Ni2Cu3 (I4/mmm, No. 139) by DFT (PBE) (remark: doubtful) => density of states within about 0.2 eV of the Fermi level 0.800 states/eV per atom
zinc silicon nitride (ZnSiN2) (P3m1, No. 156), (11-20) face, 10.7-Å-thick slab by DFT (PBE) => electron affinity 4.09 eV
orthorhombic lanthanum gallium oxide, (100) face, 5.5-Å-thick slab by DFT (PBEsol) => surface energy 1.07 J/m²
rock-salt zirconium(III) nitride, Nb on the Zr site, site fraction 1/16 by DFT (PBEsol) (remark: doubtful) => density of states within about 0.4 eV of the Fermi level 0.311 states/eV per atom
Li3Al2GaO6 (C2/m, No. 12), (010) face, 4.3-Å-thick slab by HSE06@PBE => electron affinity 2.62 eV
Co2Cu (P2/m), (001) surface, 12.1 Å film by r²SCAN+rVV10 (remark: doubtful: it includes the strain energy of another functional's geometry) => surface energy 2.09 J/m²
manganese bismuthide (MnBi) (P63/mmc, No. 194), (10-10) face, 11.0-Å-thick slab by DFT (PBEsol) => mean distance to the nearest neighbour 2.769 Å, distance between the film's outermost nuclei 9.719 Å, shortest distance between two atoms 2.710 Å
Sn4SSe7 (Pm), I substituting for Se (site 4 of 7), 1 in 14 by DFT-LDA => computed widest gap near the Fermi level 0.501 eV, computed gap between filled and empty levels 0.000 eV
FeGe2TaO6 (Fm-3m, No. 225) by DFT (r2SCAN) => largest spin moment on one atom 2.316 μB
PtCuSn2 (P-3m1, No. 164) by DFT (PBEsol) => density of states within about 0.2 eV of the Fermi level 0.357 states/eV per atom, mean Fermi velocity 9.475 10⁵ m/s
ordered TaAs0.5P0.5 (Imm2, No. 44), (010) face, 3.4-Å-thick slab by DFT (PBE) => surface energy 1.74 J/m²
Al5PAs3Sb (Cm), (010) surface, 6.1 Å film by r²SCAN+D3(BJ) (remark: doubtful: it includes the strain energy of another functional's geometry) => surface energy 1.00 J/m²
MoPI (P63mc, No. 186), two-dimensional crystal, 3-layer slab by PBE+D3(BJ) (remark: doubtful) => work function 5.20 eV
Cd3Se2S (Cmc21, No. 36) by DFT (r2SCAN) => volume 27.7 Å³ per atom
Li2AgAuO2 (Fmmm, No. 69) by DFT (PBEsol) => computed widest gap near the Fermi level 1.362 eV, computed gap between filled and empty levels 1.362 eV
NaCuO (I4/mmm) by DFT (PBEsol) => volume 14.9 Å³ per atom [observed: volume = 15.27 Å³/atom (diffraction)]